We ran r²SCAN on a two-dimensional crystal of MoWTe$_{4}$ (in-plane ε$_{xx}$ = ε$_{yy}$ = +1.6%) (remark: without LO-TO splitting) and found that its highest optical phonon frequency at Γ is 280 cm-1. When RbC$_{8}$ (P6/mmm, no. 191) (uniaxial [0001] strain of -1%) is calculated with SevenNet-l3i5 (machine-learned potential), the total energy per atom referenced to zero strain is 0.141 meV atom⁻¹ and the tension-positive uniaxial stress is -0.325 GPa. We ran PET-OMAD-S (machine-learned potential) on VTiZrN$_{3}$ (P3m1, no. 156) (uniaxial [1$\bar{1}$00] strain of -1.6%) and found that its total energy per atom referenced to zero strain is 2.185 meV atom⁻¹ and its tension-positive uniaxial stress is -4.491 GPa. We ran rigid-ion Morse (force field) on ZnMgO$_{2}$ (Cm, no. 8) (uniaxial [001] strain of +4.5%) and found that its mean atomic volume is 12.0 Å3/atom. We ran MACE-MPA-0 (machine-learned potential) on eta′-Sn$_{5}$Cu$_{6}$ (biaxially strained by +3% in the (001) plane) and found that its total energy per atom referenced to zero strain is 10.50 meV atom⁻¹ and its average in-plane normal stress (+ tensile, − compressive) is 2.899 GPa. When fluorite-type CrO$_{2}$ is calculated with GGA-PBEsol, the mean atomic volume is 8.4 Å3/atom. Measurements on CrO2 (P42/mnm) find a volume of 9.50 Å³/atom (diffraction). When WMoS2Se2 (P-6m2) (-1.5% biaxial strain in the (0001) plane) is calculated with PBE+D3(BJ) (remark: without LO-TO splitting), the highest optical phonon frequency at Γ is 463 cm-1. We ran HSE06@PBE on LuLaO$_{3}$ (P2$_{1}$/m, no. 11) and found that its calculated energy band gap is 5.88 eV. Measurements on LuLaO3 (Pnma) find an optical gap of 5.6 eV (at an unstated temperature, on a single crystal). When hafnon (HfSiO$_{4}$) (under +2.25% shear between [100] and [001]) is calculated with r²SCAN, the lowest zone-centre optic mode frequency (negative when imaginary) is 144.2 cm-1. When NiPdPt$_{2}$Si$_{4}$ (Pm, no. 6) (at a pressure of 12 GPa) is calculated with GGA-PBE, the N(E) within ~0.2 eV of E$_{F}$ is 0.261 states/eV per atom. When LiMg14BiO16 (P4/mmm) is calculated with PBE0@PBE, the calculated minimum vertical band gap is 4.008 eV. We ran GGA-PBE on TaScO$_{4}$ (I4$_{1}$/a, no. 88) (under +2.25% shear between [110] and [001]) and found that its reciprocal of the direction-averaged inverse hole effective mass is 1.787 m_0, its total energy per atom referenced to zero strain is 0.023 meV atom⁻¹ and its shear stress component is 0.018 GPa. We ran r²SCAN on SnSi$_{5}$Ge$_{6}$ (Pm, no. 6) (uniaxial [100] strain of -0.8%) and found that its conduction-band effective mass is 0.27 m_0. We ran r²SCAN on SrTiNi2Zn (Amm2) (+2% biaxial strain in the (001) plane) and found that its a-axis length is 3.301 angstrom, its unit cell dimension b is 3.847 angstrom, its unit-cell edge length c is 14.76 angstrom, its theoretical density is 5.640 g cm⁻³, its average nearest-neighbor distance is 2.484 angstrom and its d$_{min}$(Sr–first shell) is 3.022 angstrom. When SnZn$_{2}$GeO$_{6}$ (R3, no. 146) (biaxially strained by +0.75% in the (10$\bar{1}$0) plane) is calculated with rigid-ion Morse (force field), the total energy per atom referenced to zero strain is 1.413 meV atom⁻¹ and the average in-plane normal stress (+ tensile, − compressive) is 2.920 GPa. We ran GGA-PBEsol on Pt (Fm-3m) and found that its Debye temperature Θ$_{D}$ from the average sound velocity is 239.9 K. When it is measured, the Debye temperature is 234 K (fcc, bulk value). When Cr$_{2}$SbTe$_{2}$ (P6$_{3}$/mmc, no. 194) is calculated with PET-OMat-S (machine-learned potential) (remark: doubtful: it includes the strain energy of another functional's geometry), the formation energy per atom is -0.08 eV/atom. When MnReYbSb$_{2}$ (P3m1, no. 156) (uniaxial [0001] strain of -1.5%) is calculated with GGA-PBE, the a-axis length is 4.002 angstrom, the unit-cell edge length c is 8.311 angstrom, the theoretical density is 9.476 g cm⁻³, the average nearest-neighbor distance is 2.739 angstrom, the d$_{min}$(Sb–first shell) is 2.645 angstrom and the distance from Sb to its farthest first-shell neighbor is 2.733 angstrom. When HTT CuLa$_{2}$O$_{4}$ is calculated with GGA-PBE (remark: doubtful: it includes the strain energy of another functional's geometry), the formation energy per atom is -2.69 eV/atom. We ran EAM (force field) on Ni$_{3}$PtFe$_{8}$ (P$\bar{3}$m1, no. 164) (uniaxial [0001] strain of +1.5%) and found that its total energy per atom referenced to zero strain is 1.853 meV atom⁻¹ and its tension-positive uniaxial stress is 3.350 GPa. We ran PET-MAD-S 1.6 (machine-learned potential) on HfZrSiTa (Pm, no. 6) and found that its bulk modulus B$_{0}$ is 131 GPa. We ran GGA-PBEsol on IrS2 (Pnnm) and found that its formation energy per atom is -0.42 eV/atom. In the lab, IrS2 (Pnma) shows a formation enthalpy of -33 kcal/mol (298 K). We ran SevenNet-0 (machine-learned potential) on ScTaC2 (R-3m) (remark: without LO-TO splitting) and found that its highest optical phonon frequency at Γ is 715 cm-1. When SnZnO$_{2}$ (Pm, no. 6) (at a pressure of 16 GPa) is calculated with HSE, the calculated energy band gap is 0.00 eV. We ran r²SCAN on ZnLaSbSe (P4/nmm, no. 129) (remark: without LO-TO splitting) and found that its highest optical phonon frequency at Γ is 185 cm-1. We ran MACE-MPA-0 (machine-learned potential) on TaTiBa$_{2}$O$_{6}$ (P4/mmm, no. 123) and found that its modulus of rigidity (Hill average) is 86.64 GPa, its E$_{VRH}$ is 216.8 GPa, its stiffness matrix element C11 is 292.2 GPa, its stiffness matrix element C12 is 99.24 GPa, its stiffness matrix element C13 is 87.54 GPa and its stiffness matrix element C33 is 199.8 GPa. We ran HSE on GeSi$_{5}$C$_{6}$ (P3m1, no. 156) and found that its calculated energy band gap is 2.60 eV. When HgCs$_{2}$Cl$_{4}$ (P2$_{1}$, no. 4) (biaxially strained by -0.8% in the (010) plane) is calculated with PET-OMat-S (machine-learned potential), the mean atomic volume is 40.7 Å3/atom. In experiments on unstrained HgCs2Cl4 (Pnma), the volume is 35.14 Å³/atom (diffraction). When SnSi$_{3}$ (R3m, no. 160) is calculated with GFN1-xTB (tight binding), the lowest zone-centre optic mode frequency (negative when imaginary) is 57.14 cm-1. When Bi$_{2}$Mn$_{2}$Ba (I4/mmm, no. 139) is calculated with LDA, the net magnetic moment μ is 0.00 μ_B/atom. When antiferrodistortive TiSrO$_{3}$ (biaxially strained by -1% in the (001) plane) is calculated with GLLB-SC (remark: doubtful), the reciprocal of the direction-averaged inverse hole effective mass is 1.984 m_0. When GeSnO2 (P4mm) is calculated with MACE-MPA-0 (machine-learned potential) (remark: doubtful: it includes the strain energy of another functional's geometry), the formation energy per atom is -1.24 eV/atom.